Computed values

## TaVFe4 (space group F-43m), neutral Ta vacancy, 24-atom cell
r2SCAN results
remark: doubtful
density of states within about 0.4 eV of the Fermi level: 0.815 states/eV per atom
spin polarisation near the Fermi level: -18.65 %
net spin moment of the cell: 24.57 μB
largest spin moment on one atom: 2.417 μB

## PbFCl-type NdSeF, neutral Cu in an interstitial position, 24-atom simulation cell, with respect to the elemental phases
MACE-MPA-0 (machine-learned potential) results
formation energy: 1.46 eV

## Rb2NiBr4Cl2(101) slab (space group #139), d_slab = 5.8 Å
PBEsol+DMFT results
largest lasting moment of a d shell in the paramagnet: 0.000 μB
largest instantaneous moment of a d shell: 1.137 μB

## Ta2NbWSi8 (space group #10)
SCAN results
density of states within about 0.4 eV of the Fermi level: 0.253 states/eV per atom

## RuCu2Al3 (space group #123), neutral Al vacancy defect (8-fold site), 24-atom simulation cell
r2SCAN results
remark: doubtful
density of states within about 0.4 eV of the Fermi level: 0.268 states/eV per atom

## Y2NiGe (space group #11)
PET-OMat-S (machine-learned potential) results
bulk modulus: 75 GPa

## Mg2Ni3O8 (space group #12), S substituting for O (next to 1 Mg and 2 Ni), 1/16 substitution
SCAN+rVV10 results
calculated gap between filled and empty levels: 0.000 eV

## AgIn3(11-20) slab (space group #187), d_slab = 9.7 Å
HSE06 results
calculated band gap: 0.00 eV

## In3Cu2Co2Sb3(11-20) slab (space group #156), d_slab = 8.3 Å
HSE06 results
work function: 4.43 eV

## 8H-SiC, Ir substituting for Si (site 3 of 4), doped with 12.5% iridium
TPSS results
calculated gap between filled and empty levels: 0.000 eV

## WPtAu(100) slab (space group #129), d_slab = 4.2 Å
r2SCAN results
work function: 4.79 eV

## LiO (space group #136), neutral O vacancy defect, 32-atom simulation cell
TASK results
calculated widest gap near the Fermi level: 4.587 eV
calculated gap between filled and empty levels: 4.587 eV
measured: undoped LiO (P63/mmc): optical gap 3.0 eV (powder, 295 K, UV/Vis diffuse reflectance)

## BeTl2SiTe4, film with its surfaces parallel to the (100) planes, ~8 Å thick, indexed on the ordered crystal's axes, outermost Te replaced by S
HISS results
calculated smallest direct gap: 1.550 eV

## Cs2LiFeCl6 (space group Fm-3m), (110) surface, 10.6 Å film
PBEsol results
remark: not the ground state
largest spin moment on one atom: 3.858 μB

## In3AsS3(010) slab (space group #8), d_slab = 10.1 Å
r2SCAN results
calculated band gap: 1.44 eV

## half-Heusler HfPtPb (space group F-43m), (110) surface, 6.8 Å film
HSE06 results
work function: 4.43 eV